First-principles data

AuScS$_{2}$ (gold scandium sulfide) (R-3m, rhombohedral), temperature: 300 | Boltzmann equation in PET-MAD, on a structure that the potential relaxed and DFT didn't | directionally averaged lattice contribution to the thermal conductivity at 300 K (MLFF + BTE) 8.87 W m⁻¹ K⁻¹ | κ$_{L}$ along the highest-κ$_{L}$ direction (BTE, MLIP, 300 K) 10.59 W m⁻¹ K⁻¹ | lowest directional lattice thermal conductivity at 300 K from the Boltzmann transport equation with a machine-learning interatomic potential 8.02 W m⁻¹ K⁻¹ | ratio of maximum to minimum directional lattice thermal conductivity at 300 K from the Boltzmann transport equation with a machine learning interatomic potential 1.32 | mean phonon thermal conductivity κ$_{ph}$ at 300 K for isotopically pure material (Boltzmann transport, machine-learned force field) 8.90 W m⁻¹ K⁻¹ | MLIP-predicted mean relative line width of the phonon modes at 300 K from the Peierls-Boltzmann equation 1.5 %
BiScB$_{2}$S$_{6}$ (R-3, rhombohedral) | r2SCAN+rVV10 | density 3.74 g/cm^3 | energy above the lowest-energy combination of other phases 68 meV atom⁻¹ | energy of cohesion 4.62 eV/atom
SnSe$_{2}$ (tin selenide) (P4$_{2}$/nmc, tetragonal) | HSE06+D3 | volume per atom 28.0 Å3/atom [observed: SnSe2 (P-3m1): volume = 25.64 Å³/atom (diffraction)]
Pt$_{2}$InSb (platinum indium antimonide) (P-6m2, hexagonal) | DFT (PBEsol) | phonon contribution to the resistivity at T = 300 K along the best-conducting axis 7.75 μΩ-cm | ratio of the resistivity along the least conductive direction to that along the most conductive 3.08 | Ziman resistivity ρ$_{e}$-ph at T = 77 K 2.07 μΩ-cm | phonon-limited TCR at 300 K 0.345 % per K | τ$_{Drude}$(300 K) 11.5 fs | plasma frequency (PBEsol) 6.52 eV
Pd$_{2}$BiSb (palladium bismuth antimonide) (P-6m2, hexagonal) | anisotropic Eliashberg theory in PBEsol | critical temperature within the anisotropic Migdal–Eliashberg formalism 0.8 K
KPt$_{2}$Si$_{2}$ (potassium platinum silicide) (I4/mmm, tetragonal) | DFT (r2SCAN) | formation energy per atom -0.54 eV/atom
Ag$_{3}$SeBr (P2$_{1}$/m, monoclinic) | the Wannier-Mott model (on r2SCAN's masses and permittivity) | exciton Bohr radius (Wannier-Mott model) 7.6 angstrom | exciton binding energy in the hydrogenic Wannier model 0.106 eV
NaMnAs (sodium manganese arsenide) (P4/nmm, tetragonal) | r2SCAN, averaged at 300 K | average hole effective mass 0.69 m₀